When rhombohedral NaBa7Fe2Ti3Nb3O24 (space group R3m) is calculated with r2SCAN+U, the average volume per atom is 13 A^3/atom. When trigonal K2Hg3Cd3Po4Te3 (space group P3) is calculated with r2SCAN+rVV10, the average volume per atom is 35 A^3/atom. When tetragonal Li2HgGeTe4 (space group I-42m) is calculated with HSE06+D3, the average volume per atom is 29 A^3/atom. When orthorhombic Hf3Co3SnSb2 (space group Imm2) is calculated with DFT-r2SCAN, the average volume per atom is 18 A^3/atom. We ran r2SCAN+rVV10 on tetragonal KAuH3 (space group P4/mbm) and found that its average volume per atom is 14 A^3/atom. We ran r2SCAN+rVV10 on monoclinic Li2BiSbS4 (space group P2/m) and found that its average volume per atom is 21 A^3/atom. We ran DFT-r2SCAN on orthorhombic Y11Fe12C18 (space group Pmm2) and found that its average volume per atom is 13 A^3/atom. We ran r2SCANh on rhombohedral sodium niobate (space group R-3) and found that its average volume per atom is 13 A^3/atom. Experiment gives NaNbO3 (Pbcm) a volume of 11.88 Å³/atom (diffraction). We ran r2SCAN+rVV10 on tetragonal ZnAl2 (space group P4/nmm) and found that its average volume per atom is 15 A^3/atom. When Ru3RhSb9Te3 (space group R3) is calculated with DFT-r2SCAN, the average volume per atom is 25 A^3/atom. We ran DFT-r2SCAN on Ti2Pd2In (space group P4/mbm) and found that its average volume per atom is 17 A^3/atom. We ran DFT-r2SCAN on orthorhombic VCr2SiB5 (space group Pmm2) (treated as non-magnetic) and found that its average volume per atom is 9 A^3/atom. We ran DFT-r2SCAN on trigonal LiCa2C12As (space group P-3m1) and found that its average volume per atom is 12 A^3/atom. When La2Ni2I (space group C2/m) is calculated with DFT-r2SCAN, the average volume per atom is 26 A^3/atom. We ran DFT-r2SCAN on hexagonal Li2HfV6N9 (space group P6_322) and found that its average volume per atom is 9 A^3/atom. We ran r2SCAN+rVV10 on Ni4Bi3 (space group Cmcm) and found that its average volume per atom is 17 A^3/atom. We ran r2SCANh on NbMoO4 (space group I41md) and found that its average volume per atom is 12 A^3/atom. We ran DFT-HSE06 on thortveitite-type lutetium pyrosilicate and found that its average volume per atom is 13 A^3/atom. Experiment gives it a volume of 12.51 Å³/atom (293 K, diffraction). We ran DFT-r2SCAN on monoclinic La2AgAuO6 (space group P2/c) and found that its average volume per atom is 15 A^3/atom. We ran DFT-r2SCAN on trigonal Ca3Mg2Cu2As4 (space group P-3m1) and found that its average volume per atom is 21 A^3/atom. We ran DFT-HSE06 on monoclinic Si7P8 (space group C2/m) and found that its average volume per atom is 26 A^3/atom. When monoclinic Ag2CdNiO4 (space group P2/c) is calculated with r2SCAN+U, the average volume per atom is 13 A^3/atom. When tetragonal Ca5Zr2Sb4 (space group P-4m2) is calculated with DFT-r2SCAN, the average volume per atom is 30 A^3/atom. When monoclinic BiAsO3 (space group Pc) is calculated with r2SCAN+D4, the average volume per atom is 15 A^3/atom. When YCuZnAsP (space group P3m1) is calculated with DFT-r2SCAN, the average volume per atom is 19 A^3/atom. We ran DFT-HSE06 on cubic NaCu7Ti2Se8 (space group F-43m) and found that its average volume per atom is 22 A^3/atom. We ran DFT-HSE06 on triclinic KLaCu2B2S6 (space group P1) and found that its average volume per atom is 22 A^3/atom. When tetragonal Ga2GeAs (space group P-4m2) is calculated with DFT-r2SCAN, the average volume per atom is 23 A^3/atom. We ran DFT-r2SCAN on Zn4Si8O17(BO3)2 (space group P1) and found that its average volume per atom is 14 A^3/atom. We ran DFT-r2SCAN on triclinic SrLaSn2SiP3S12 (space group P1) and found that its average volume per atom is 24 A^3/atom. When rhombohedral Zr3B4N (space group R-3m) is calculated with DFT-PBEsol, the average volume per atom is 11 A^3/atom. We ran r2SCAN+U on rhombohedral NiGe2O5 (space group R3) and found that its average volume per atom is 12 A^3/atom.